First-principles data

1. KZn2AlO4 (space group #121): DFT (PBEsol) lowest Γ-point phonon frequency excluding acoustic modes (imaginary reported as negative) 128.8 cm⁻¹, mean electronic dielectric constant ε_∞ 3.841, zero-frequency electronic refractive index (directional average) 1.960, n_e − n_o -0.080
2. LaAgMo2O8 (space group #82): r2SCAN+rVV10 enthalpy of formation -2.38 eV per atom
3. In2Ge2ScGaTe6 (space group #5): MACE-MPA-0 (machine-learned potential) enthalpy of formation -0.39 eV per atom
4. LaInTe (space group #129): r2SCAN meta-GGA near-Fermi-level density of states (DOS, window half-width ≈ 0.2 eV) 0.825 states/eV per atom
5. La6MnZnN2 (space group #139): HSE06 hybrid DFT near-Fermi-level density of states (DOS, window half-width ≈ 0.4 eV) 0.596 states/eV per atom, spin polarization around the Fermi energy -15.54 %, max. atomic spin moment m_s 4.830 μB
6. Ni2Si3 (space group P63/mmc): r2SCAN meta-GGA electrical resistivity at 300 K 9.9 μΩ cm
7. rhombohedral BiAlO3 (space group R3c), +4.5% shear strain between [1-100] and [11-20]: r2SCAN meta-GGA computed band gap 3.28 eV
8. MgMn2Se2Te (space group #44): PET-OMat-S (machine-learned potential) (remark: not the ground state) shear modulus (VRH average) 12.60 GPa, aggregate Young's modulus Y (VRH) 34.49 GPa, ν_H 0.368, longitudinal sound velocity v_l (polycrystalline) 3.839 km/s, transverse sound velocity v_t of the polycrystalline aggregate 1.753 km/s, elastic Debye temperature θ_D 193.0 K
9. VNi (space group #10), with the lattice vectors of VRh: r2SCAN+rVV10 near-Fermi-level density of states (DOS, window half-width ≈ 0.4 eV) 1.314 states/eV per atom
10. Na2ZnSnSeS3 (space group #8): r2SCAN meta-GGA maximum zone-centre phonon frequency ω_max of the modelled cell 336.4 cm⁻¹, energy of mixing ΔE_mix (reference states: Na2ZnSnS4 and Na2ZnSnSe4, both in space group I-42m) 2.398 meV/atom
11. tetragonal PbO, under uniaxial strain of +3% in the [001] direction: r2SCAN+rVV10 volume 20.3 Å³/atom [experiment: unstrained PbO (P4/nmm): volume = 19.84 Å³/atom (diffraction)]
12. ScHfRuCo (space group #216): HSE06 hybrid DFT enthalpy of formation -0.58 eV per atom